crystal; space group; case; functional; result; experiment
Ca₂Pd₄InSn; -; (101̄0)-oriented film, with a thickness of about 8 Å; r²SCAN; density of states within about 0.2 eV of the Fermi level 0.455 states/eV per atom; -
orthorhombic Hf₂TiMoN₂(010); Amm2; 7.5 Å thick; r²SCAN; density of states within about 0.2 eV of the Fermi level 0.641 states/eV per atom; -
orthorhombic Mg₂PtPd₃(100); Cmmm; 8.0 Å thick; GGA-PBEsol; density of states within about 0.2 eV of the Fermi level 0.600 states/eV per atom; -
ordered Zr₀.₅Ti₀.₅Pd; -; (110)-oriented film, with a thickness of about 13 Å, orientation given in the ordered crystal's own axes; HSE; density of states within about 0.2 eV of the Fermi level 0.672 states/eV per atom; -
tetragonal Nb₂Rh(101); I4/mcm; 6.0 Å thick; r2SCAN+SOC; density of states within about 0.2 eV of the Fermi level 0.992 states/eV per atom; -
tetragonal RbCo₂Se₂; I4/mmm; -; GGA-PBEsol; "density of states within about 0.2 eV of the Fermi level 0.811 states/eV per atom; spin polarisation near the Fermi level 34.36 %; largest spin moment on one atom 0.791 μB"; ordered moment = 0.59 μB (single crystal, for Co, SQUID-VSM magnetisation)
Ta2Pd; Fmmm; (110) surface, 13.8 Å film; r2SCAN+SOC; density of states within about 0.2 eV of the Fermi level 0.779 states/eV per atom; -
orthorhombic HfPtPd₂(001); Cmcm; 9.2 Å thick; LDA; density of states within about 0.2 eV of the Fermi level 0.320 states/eV per atom; -